DFT results

TaNb2N3 (R32) was studied in GGA-PBE, where its volume equals 10.9 A^3/atom. Ti4Pt4SnPb3 (P-43m) was studied in MACE-MPA-0 (machine-learned potential), where its volume equals 21.0 A^3/atom. Within GFN1-xTB (tight binding), ordered Al0.5Ga0.5P (P-4m2) is found to have a volume of 21.9 A^3/atom. HfTe2 (C2/m) was studied in PBE+D3(BJ), where its volume equals 28.6 A^3/atom. Ba4ZrTi3O12 (Im-3m) was studied in r²SCAN+D3(BJ)-ATM, where its volume equals 13.2 A^3/atom. Within PET-MAD-S 1.6 (machine-learned potential), SnSiGe (Cm) is found to have a volume of 25.5 A^3/atom. Within PET-OMat-S (machine-learned potential), Cd4Te3Se (Pm-3m) is found to have a volume of 27.6 A^3/atom. Within r²SCAN, MgLa6In (P1) is found to have a volume of 33.8 A^3/atom. Within r²SCAN, ordered Sn0.25Si0.75 (Fmm2) is found to have a volume of 24.7 A^3/atom. chalcopyrite CuInTe2 was studied in CHGNet 0.3.0 (machine-learned potential), where its volume equals 31.2 A^3/atom. Experimentally, it has a volume of 29.33 Å³/atom (diffraction). Within GGA-PBE, In2Ga2AlP5 (R3m) is found to have a volume of 23.0 A^3/atom. Within GGA-PBEsol, β-Sn3N4 is found to have a volume of 16.7 A^3/atom. Within GGA-PBE, thortveitite-type Mg2As2O7 is found to have a volume of 12.4 A^3/atom. As measured, it has a volume of 11.77 Å³/atom (diffraction). Within LDA, Cs2Ge2Cl3Br3 (Cm) is found to have a volume of 29.3 A^3/atom. Within GGA-PBEsol, YInAl2O6 (R32) is found to have a volume of 10.0 A^3/atom. Within GGA-PBEsol, LiInTe2 (I4/mcm) is found to have a volume of 28.1 A^3/atom. Within MACE-MPA-0 (machine-learned potential), ordered Zr0.25Hf0.75O2 (Cmmm) is found to have a volume of 12.9 A^3/atom. Within GGA-PBE, Ni8MgMn3Sn4 (Pm-3m) is found to have a volume of 14.1 A^3/atom. TaTiP2 (P4/mmm) was studied in SevenNet-0 (machine-learned potential), where its volume equals 15.6 A^3/atom. Cd4ZnSe4S (Cm) was studied in Stillinger-Weber (force field), where its volume equals 26.0 A^3/atom. Sc4Al3Ru (Im-3m) was studied in GGA-PBE, where its volume equals 18.6 A^3/atom. Within GGA-PBEsol, Fe4Co (C2/m) (remark: doubtful) is found to have a volume of 10.0 A^3/atom. Pd4Pt2Si3 (Amm2) was studied in SevenNet-l3i5 (machine-learned potential), where its volume equals 14.6 A^3/atom. Ru was studied in AM05, where its volume equals 13.2 A^3/atom. In experiments on it, the volume is 13.55 Å³/atom (diffraction).